crystal & symmetry & system & measured & theory & remark & result \\
\hline
Ni6GaSn & P-6m2 & +3.6% biaxial strain in the (0001) plane & - & DFT-PBE & - & strain normal to the (0001) plane -2.707 % \\
Ba₂LaO₆Ru & R3̄, rhombohedral & - & Ba2LaO6Ru (P-1): volume = 15.59 Å³/atom (diffraction) & vdW-DF-cx & - & volume 15.6 Å³/atom \\
rock-salt tantalum monocarbide & Fm3̄m, cubic & - & - & revPBE & - & density of states within about 0.2 eV of the Fermi level 0.320 states/eV per atom; mean Fermi velocity 9.532 10⁵ m/s \\
Au₁₀BaSr & P6/mmm, hexagonal & +1.6% strain along [0001], no Poisson relaxation & - & DFT-PBEsol & doubtful: the k-mesh, or the interpolation on it, may be too coarse & energy relative to the unstrained cell 3.083 meV/atom; uniaxial stress, positive in tension 3.018 GPa \\
Co₄PdPt₂Ru & P2/m, monoclinic & - & - & MACE-MPA-0 (machine-learned potential) & - & lowest optical phonon at the zone centre (negative if imaginary) 47.15 cm⁻¹ \\
CoPd3Cu2Sn6 & P-3m1 & on the lattice of CoAg3Cu2Sn6 & - & DFT-PBEsol & - & mean distance to the nearest neighbour 2.665 Å; mean distance from the Pd site to its 8 nearest neighbours 2.769 Å \\
H₂O₆TeZr & R3̄, rhombohedral & pressurized to 8 GPa & - & DFT-r2SCAN & - & volume 8.9 Å³/atom \\
GaIn₂O₆Sc & R3, rhombohedral & -3% equibiaxial strain in (0001) & - & DFT-PBE & - & lattice constant a 5.229 Å; lattice constant c 14.78 Å; density 6.266 g/cm³; mean distance to the nearest neighbour 2.019 Å; shortest distance from O to its first shell of neighbours 1.957 Å; longest distance from O to its first shell of neighbours 2.285 Å \\
Ag₂La & P6/mmm, hexagonal & - & - & AM05 & - & lowest optical phonon at the zone centre (negative if imaginary) 75.47 cm⁻¹ \\
InAl2PAs2 & I-4m2 & at 2 GPa & - & LDA (VWN) & - & electron effective mass 0.11 m_e \\
O₆SnSr₂Zr & Fm3̄m, cubic & - & - & DFT-r2SCAN & - & volume 13.9 Å³/atom \\
Mg₂Zn & P6̄2m, hexagonal & - & - & MACE-MPA-0 (machine-learned potential) & - & formation energy -0.01 eV/atom \\
WC-type vanadium mononitride & - & - & - & rSCAN & doubtful & density of states within about 0.2 eV of the Fermi level 0.103 states/eV per atom \\
BiMn₂O₆Sc & R3, rhombohedral & - & - & DFT-PBE & - & magnetic moment 0.80 μB/atom \\
Al₃IrW & I4mm, tetragonal & - & - & DFT-PBE & - & volume 14.7 Å³/atom \\
PtPdTe2Se2 & P3m1 & +2% uniaxial strain along [11-20] & - & DFT-PBEsol & - & lattice constant a 3.911 Å; lattice constant c 19.46 Å; density 9.091 g/cm³; mean distance to the nearest neighbour 2.595 Å; shortest distance from Pt to its first shell of neighbours 2.565 Å; longest distance from Pt to its first shell of neighbours 2.661 Å \\
CGeSn₂ & P4̄m2, tetragonal & - & - & DFT-r2SCAN & doubtful & density of states within about 0.2 eV of the Fermi level 0.095 states/eV per atom \\
O₆Pb₂TaTi & P4/mmm, tetragonal & -0.5% [100] uniaxial strain & - & DFT-PBE & - & volume 13.2 Å³/atom \\
GeHfO₈Si₂ & Pmmm, orthorhombic & - & - & DFT-PBE & - & calculated band gap 1.62 eV \\
rhombohedral caesium germanium chloride & R3m, rhombohedral & - & - & DFT-r2SCAN & - & calculated smallest direct gap 2.424 eV \\
Mn₂SeTe & P6̄m2, hexagonal & -1% equibiaxial strain in (112̄0) & - & DFT-PBE & - & largest spin moment on one atom 3.864 μB; energy relative to the unstrained cell 1.590 meV/atom; mean in-plane stress, positive in tension -0.975 GPa \\
PbSi₅ & P3m1, trigonal & - & - & DFT-PBEsol & - & elastic constant C33 141.0 GPa; elastic constant C44 36.14 GPa; Poisson's ratio (Hill average) 0.280; longitudinal speed of sound in a polycrystal 5.346 km/s; transverse speed of sound in a polycrystal 2.955 km/s; elastic Debye temperature 344.3 K \\
Rh₂Sb & Fm3̄m, cubic & - & - & vdW-DF-cx & - & formation energy -0.09 eV/atom \\
S₂SnZn & P6̄m2, hexagonal & pressurized to 1 GPa & - & rev-vdW-DF2 & - & lattice constant a 3.819 Å; lattice constant c 16.62 Å; density 3.925 g/cm³; mean distance to the nearest neighbour 2.429 Å; shortest distance from Zn to its first shell of neighbours 2.230 Å; longest distance from Zn to its first shell of neighbours 2.230 Å \\